B2 cesium fluoride / DFT-PBE / theoretical band gap 5.96 eV [measured: CsF (Fm-3m): band gap = 9.9 eV]
2H-BaMnO3 [P63/mmc] / DFT-HSE06 / theoretical band gap 3.92 eV
cubic rubidium perchlorate [F4̄3m, No. 216] / DD-r2SCANH with spin-orbit coupling / theoretical band gap 10.49 eV
LiAlO2 [P41212] / DFT-HSE06 / theoretical band gap 6.54 eV
Tl₄InO₂Br₃ [P4̄m2, No. 115] / DFT-HSE06 / theoretical band gap 1.77 eV
Ba₂ZnSb₂ [Ibam, No. 72] / DFT-HSE06 / theoretical band gap 0.82 eV
copper(I) azide [I4₁/amd, No. 141] / DFT-HSE06 / theoretical band gap 2.35 eV [measured: CuN3 (I41/a): band gap = 4.17 eV]
Cs₂NaLaAs₂ [Ibam, No. 72] / HSE06 with spin-orbit coupling / theoretical band gap 1.74 eV
yttrium oxyhydroxide [Pmn2₁, No. 31] / r2SCAN+rVV10 / theoretical band gap 4.73 eV
ordered Na₀.₇₅Li₀.₂₅ReO₄ [P1̄, No. 2] / DFT-HSE06 / theoretical band gap 6.08 eV
BaY₂S₄ [Pnma, No. 62] / DFT-HSE06 / theoretical band gap 2.68 eV
MnNi6BeTe [Amm2] / DFT-HSE06 / theoretical band gap 0.00 eV
manganese(II) fluoride [P2₁/c, No. 14] / r2SCAN+U / theoretical band gap 3.98 eV [measured: MnF2 (phase not stated): band gap = 9.9 eV (polymorph uncertain)]
ordered K₀.₅Na₀.₅NbO₃ [Pm, No. 6] / DFT-r2SCAN / theoretical band gap 2.43 eV
CdTe₂ [Pa3̄, No. 205] / DFT-HSE06 / theoretical band gap 1.07 eV [measured: CdTe2 (Pa-3): band gap = 1.08 eV (film, indirect gap)]
TaNbS2Br2 [Cm] / DFT-HSE06 / theoretical band gap 1.06 eV
LiBiTe₂ [P3m1, No. 156] / HSE06 with spin-orbit coupling / theoretical band gap 0.69 eV
MgAuAl [Pnma, No. 62] / DFT-r2SCAN / theoretical band gap 0.00 eV
SrAg₂GeSe₄ [I222, No. 23] / HSEsol / theoretical band gap 0.67 eV
SiBO3F [R3], start: r²SCAN / GW (G0W0@r2SCAN) / theoretical band gap 11.11 eV
Cu₃Hg₂S₂Cl₃ [Imm2, No. 44] / DFT-HSE06 / theoretical band gap 1.08 eV
Au₂P₅ [C2/m, No. 12] / HSE06 with spin-orbit coupling / theoretical band gap 0.41 eV
Tm₄Nb₂O₁₁ [P1̄, No. 2] / DFT-PBE (remark: 4f levels left out) / theoretical band gap 2.70 eV
lithium metaborate [P2₁, No. 4], start: r²SCAN / GW (G0W0@r2SCAN) / theoretical band gap 8.92 eV [measured: LiBO2 (P21/c): optical gap = 7.56 eV (vacuum-UV transmission cutoff)]
LaCu₂BS₄ [I4̄2m, No. 121] / DFT-HSE06 / theoretical band gap 1.35 eV
MgAl₂ZrN₄ [R3̄m, No. 166] / DFT-HSE06 / theoretical band gap 2.73 eV
LaH3 [Fm-3m] / GW (G0W0@r2SCAN) / theoretical band gap 0.70 eV [measured: optical gap = 1.87 eV]
lanthanum oxyiodide [P4/nmm, No. 129] / DFT-HSE06 / theoretical band gap 4.53 eV [measured: optical gap = 4.82 eV (powder, diffuse reflectance edge)]
AcTeBr [Pnma, No. 62] / DFT-HSE06 / theoretical band gap 1.72 eV
PtS₂Br₆ [P1̄, No. 2] / DFT-HSE06 / theoretical band gap 2.65 eV
CoSn₃Se₈ [P3̄m1, No. 164] / r2SCAN+rVV10 / theoretical band gap 0.00 eV
Ga₃PSe₃ [C222₁, No. 20] / DFT-r2SCAN / theoretical band gap 1.59 eV